Formula; Symmetry; measured; Functional; Atomic volume [Å³ per atom]
ordered Al0.25Ga0.75As; Pm-3m; -; PBE; 19.4
ordered Ge0.5Si2.5N4; Pm; -; PBE; 11.0
corundum-type indium(III) oxide; -; volume = 12.61 Å³/atom (diffraction); PET-MAD-S 1.6 (machine-learned potential); 12.7
Ba3CaZn2N4; Amm2; -; MACE-MPA-0 (machine-learned potential); 21.6
NiAl2; C2/m; -; EAM (force field); 13.0
metacinnabar (mercuric sulfide); -; volume = 25.05 Å³/atom (diffraction); PBEsol; 25.5
ordered W0.5Mo0.5Si2; Cmmm; -; PET-MAD-S 1.6 (machine-learned potential); 13.3
In3PAs2; I-4m2; -; r2SCAN; 27.6